DFT results

## AuZr2 (I4/mmm), Pt substituting for Au, 1 out of 9
GGA-PBE results
remark: doubtful: the average over energy may be far from the value at the Fermi level itself, and can even change the other way
DOS within ~0.4 eV of EF: 0.680 states/eV per atom

## ordered Ge0.25Si0.75 (P-6m2), B substituting for Si (site 1 of 3), 1 out of 24
LDA results
remark: doubtful: it includes the strain energy of another functional's geometry
energy of substitution: 0.77 eV

## cubic O3SrTi, vanadium substituting for Ti, 1 out of 8
GGA-PBE results
unit cell dimension a: 3.932 Å
average nearest-neighbor distance at the 6-coordinate dopant site: 1.932 Å
volume change per atom: -0.685 %

## CaMoO4 (I41/a), (001) surface, 8.3 Å film
r²SCAN results
CBM depth below vacuum: 3.97 eV

## BAlIn2Sb2As2 (Amm2)
GGA-PBEsol results
ΔHf: 0.11 eV atom⁻¹

## Ti9Se2 (Pbam), (010) surface, 15.3 Å film
LDA results
DOS within ~0.2 eV of EF: 1.283 states/eV per atom

## ordered Hf0.5Zr0.5SeTe (P2/m), two-dimensional crystal, N = 4 layers
r2SCAN+D3(BJ)-ATM+SOC results
DOS within ~0.2 eV of EF: 0.142 states/eV per atom

## CdMg3Se6Zn2 (P3m1)
LDA results
harmonic mean of the directional hole effective masses: 0.418 m₀
shear modulus (VRH average): 18.00 GPa
Hill-averaged Young's modulus: 48.87 GPa
second-order elastic constant C11: 82.19 GPa
second-order elastic constant C12: 46.05 GPa
second-order elastic constant C13: 40.07 GPa

## Ag5Pb2O6 (P-31m), neutral N interstitial, 26-atom cell
PBE+D3(BJ) results
DOS within ~0.4 eV of EF: 0.166 states/eV per atom

## zinc-blende SeZn, (110) slab, 8.0 Å thick film
PET-OMat-S (machine-learned potential) results
surface energy per unit area: 0.30 J m⁻²
expt.: surface energy 0.6 J/m² ((110) face, fracture energy, fracture experiments)

## ordered ScZnIn0.5Ga0.5O4 (Cm), neutral Sc vacancy (site 1 of 2), 28-atom simulation cell, with respect to the elemental phases
PW91 results
remark: doubtful: it includes the strain energy of another functional's geometry
energy of formation: 12.06 eV

## matlockite ClFPb
revPBE results
calculated minimum direct band gap: 3.633 eV
expt.: band gap 5.2 eV (single crystal, reflection spectroscopy)

## Ga2LiPd (Fm-3m), neutral Li vacancy, 32-atom simulation cell, with respect to the elemental phases
GGA-PBEsol results
energy of formation: 0.61 eV

## Na2Se3Zr (P-1)
MACE-MPA-0 (machine-learned potential) results
volume per atom: 25.0 Å3/atom
expt.: Na2Se3Zr (C2/m): volume 23.81 Å³/atom (diffraction)

## AgCl2Cs2F4In (I4/mmm)
r²SCAN results
harmonic mean of the directional hole effective masses: 1.243 m₀

## YAlO3 (R32), neutral Y vacancy, 40-atom cell
GGA-PBE results
calculated largest Eg near the Fermi energy: 4.014 eV
calculated energy separation between the highest filled and lowest empty states: 0.062 eV

## Ti3CN2 (I4/mmm), (001) surface, 6.4 Å film
LDA results
WF: 3.39 eV

## AlFe3 (Fm-3m)
LDA results
magnetization M: 1.42 μ_B/atom
expt.: saturation moment per atom 1.3 μB

## CGe3 (R3m), (11-20) slab, 5.4 Å thick film
GGA-PBE results
DOS within ~0.2 eV of EF: 0.426 states/eV per atom

## Cd2SSe (Pm), As substituting for Se (site 2 of 4), 1 in 8
PBE+D3 results
remark: doubtful: it includes the strain energy of another functional's geometry
energy of substitution: 2.08 eV

## Ga3Sn (Cm)
GGA-PBE results
volume per atom: 23.1 Å3/atom

## ordered MoSe1.25S0.75 (Cm)
r2SCAN+D3(BJ) results
average layer spacing d_avg: 6.408 Å

## rock-salt HfC (Fm-3m), (110) surface, 8.2 Å film
r²SCAN results
surface energy per unit area: 3.87 J m⁻²
expt.: HfC (phase not stated): mean surface energy 1.825 J/m² (1773 K, multiphase equilibrium)

## ordered Zn0.5Cd0.5CuF4 (I422)
r²SCAN results
remark: doubtful: it includes the strain energy of another functional's geometry
ΔHf: -2.15 eV atom⁻¹

## ordered Hf0.6Zr0.4N (C2/m), neutral N vacancy (site 3 of 3), supercell of 30 atoms
GGA-PBEsol results
DOS within ~0.4 eV of EF: 0.327 states/eV per atom

## AlGa4NP4 (Cm)
GGA-PBEsol results
volume per atom: 18.1 Å3/atom

## BaSn5, (11-20) film, about 8 Å thick
LDA results
WF: 3.92 eV

## ordered AlP0.25As0.5Sb0.25 (Pmm2)
HSE06@PBE results
calculated largest Eg near the Fermi energy: 1.275 eV
calculated energy separation between the highest filled and lowest empty states: 1.275 eV

## ordered Ge0.5Si0.5O2 (Cmmm), (010) slab, 12.3 Å thick film
r²SCAN results
remark: doubtful: it includes the strain energy of another functional's geometry
surface energy per unit area: 1.27 J m⁻²

## HT-CoLiO2, neutral interstitial H atom, 28-atom supercell at +2% (0001) epitaxial strain
GGA-PBE results
total magnetic moment per cell: 3 μB
maximum site-projected spin moment: 2.421 μB

## ordered Hf1.5Ti0.5N (Amm2), (010) slab, 7.5 Å thick film
revPBE results
remark: doubtful: it includes the strain energy of another functional's geometry
surface energy per unit area: 2.36 J m⁻²

## delafossite AgRhO2 (R-3m), Mn substituting for Ag, 14.3% Mn
GGA-PBE results
total magnetic moment per cell: 4.017 μB
maximum site-projected spin moment: 3.898 μB